formula & space group & system & expt. & functional & volume [Å³/atom] \\
\hline
monoclinic SnSiO$_{4}$ & C2, No. 5 & - & - & LDA & 17 \\
face-centered cubic Al & - & - & volume 16.60 Å³/atom (diffraction) & GGA-PBE & 16 \\
SnSi5 & I-4m2 & - & - & GFN1-xTB (tight binding) & 23 \\
BaSrZr2O6 & Imm2 & -3% biaxial strain in the (010) plane & - & GGA-PBEsol & 14 \\